At the SevenNet-l3i5 (machine-learned potential) level, the Sr-Er-Pt-Ga compound Sr₂ErPt₄Ga₃ in P4̄m2 (remark: without LO-TO splitting) shows a highest zone-center phonon of 189 cm⁻¹.
At the DFT (PBEsol) level, NbNi4 in I4/m (remark: without LO-TO splitting) shows a highest zone-center phonon of 248 cm⁻¹.
According to hybrid DFT (HSE06), BaTiP2 in R-3m (remark: without LO-TO splitting) has a highest zone-center phonon of 314 cm⁻¹.
According to DFT (PBEsol), the Pd-Ag-Zn-Tl compound PdAgZnTl in F4̄3m (remark: without LO-TO splitting) has a highest zone-center phonon of 134 cm⁻¹.
At the rVV10 level, C₇H₆N₄S in P1̄ (remark: without LO-TO splitting) shows a highest zone-center phonon of 3056 cm⁻¹.
According to rev-vdW-DF2, HfSnS2Te2 in Imma (remark: without LO-TO splitting) has a highest zone-center phonon of 290 cm⁻¹.
According to MACE-MPA-0 (machine-learned potential), the Zn-Ni-Pd compound ZnNiPd₆ in P4/mmm (remark: without LO-TO splitting) has a highest zone-center phonon of 208 cm⁻¹.
At the PET-OMAD-S (machine-learned potential) level, magnesium cadmium mercury selenide (Mg₂CdHgSe₄) in I4̄2m (remark: without LO-TO splitting) shows a highest zone-center phonon of 272 cm⁻¹.
At the MACE-MPA-0 (machine-learned potential) level, MgMn₄S₄Te in I4̄m2 (remark: without LO-TO splitting) shows a highest zone-center phonon of 303 cm⁻¹.
At the PET-MAD-S 1.6 (machine-learned potential) level, Ba₂HFBr₂ in P4̄m2 (remark: without LO-TO splitting) shows a highest zone-center phonon of 805 cm⁻¹.
According to MACE-MPA-0 (machine-learned potential), KSiN₅O₂ in P2₁/c (remark: without LO-TO splitting) has a highest zone-center phonon of 1412 cm⁻¹.
According to rVV10, C₄H₁₂AuN₂O₆ in C2/c (remark: without LO-TO splitting) has a highest zone-center phonon of 3316 cm⁻¹.
At the DFT (PBEsol) level, magnesium ruthenium oxide (Mg₂Ru₃O₈) in C2/m (remark: without LO-TO splitting) shows a highest zone-center phonon of 737 cm⁻¹.
At the r2SCAN+D3(BJ) level, CO2 in P42/mnm (at 2 GPa) (remark: without LO-TO splitting) shows a highest zone-center phonon of 2375 cm⁻¹. Experimentally, CO2 (alpha-CO2 (cubic), Pa-3) has a highest zone-centre phonon of 2344 cm⁻¹ (film, 65 K, infrared transmission spectroscopy).
At the DFT (PBEsol) level, AgBiSiSe₄ in I4̄ (remark: without LO-TO splitting) shows a highest zone-center phonon of 392 cm⁻¹.
According to hybrid DFT (HSE06), the Nb-Sn compound Nb₅Sn in Cmmm (remark: without LO-TO splitting) has a highest zone-center phonon of 250 cm⁻¹.
According to MACE-MPA-0 (machine-learned potential), gold scandium indium sulfide (Au₂ScInS₄) in P222₁ (remark: without LO-TO splitting) has a highest zone-center phonon of 347 cm⁻¹.
According to EAM (force field), the Pt-Al compound Pt₅Al in Cmmm (remark: without LO-TO splitting) has a highest zone-center phonon of 275 cm⁻¹.
According to HISS, the Ba-Ni compound Ba₄Ni in Pm3̄m (remark: without LO-TO splitting) has a highest zone-center phonon of 90 cm⁻¹.
According to PET-OMat-S (machine-learned potential), Al6BSb7 in R3m (remark: without LO-TO splitting) has a highest zone-center phonon of 522 cm⁻¹.
According to DFT (PBEsol), potassium lead hafnium selenide (K₂PbHfSe₄) in P2/m (remark: without LO-TO splitting) has a highest zone-center phonon of 180 cm⁻¹.
According to hybrid DFT (HSE06), the Ta-Co-Au compound TaCo₄Au in F4̄3m (remark: doubtful; without LO-TO splitting) has a highest zone-center phonon of 276 cm⁻¹.
At the DFT (PBEsol) level, the Ir-Pt-Al compound IrPt₄Al₅ in P4/mmm (remark: without LO-TO splitting) shows a highest zone-center phonon of 385 cm⁻¹.
At the rVV10 level, C₆H₈N₂O₂Te in P2₁/c (remark: without LO-TO splitting) shows a highest zone-center phonon of 3452 cm⁻¹.
At the PET-OMAD-S (machine-learned potential) level, mercury zinc selenide (HgZnSe₂) in Pmc2₁ (remark: without LO-TO splitting) shows a highest zone-center phonon of 217 cm⁻¹.
According to DFT (PBEsol), UZn₂P₂O₁₀ in C2/m (remark: without LO-TO splitting) has a highest zone-center phonon of 1074 cm⁻¹.
According to optB88-vdW, Li₂TeI₆ in R3̄ (remark: without LO-TO splitting) has a highest zone-center phonon of 233 cm⁻¹.
At the DFT (PBEsol) level, lithium radium titanium selenide (Li₂RaTiSe₄) in I4̄2m (remark: without LO-TO splitting) shows a highest zone-center phonon of 332 cm⁻¹.
At the N12 level, the Ta-Ru-Fe-In compound TaRuFeIn in F4̄3m (remark: without LO-TO splitting) shows a highest zone-center phonon of 240 cm⁻¹.
At the PET-OMAD-S (machine-learned potential) level, Sc₂SbS in Pmmn (remark: without LO-TO splitting) shows a highest zone-center phonon of 290 cm⁻¹.
At the GFN1-xTB (tight binding) level, copper cadmium mercury iodide (Cu₄CdHgI₈) in Amm2 (remark: without LO-TO splitting) shows a highest zone-center phonon of 189 cm⁻¹.
According to PET-OMat-S (machine-learned potential), the Pt-Al compound Pt₂Al in P6₃/mmc (remark: without LO-TO splitting) has a highest zone-center phonon of 311 cm⁻¹.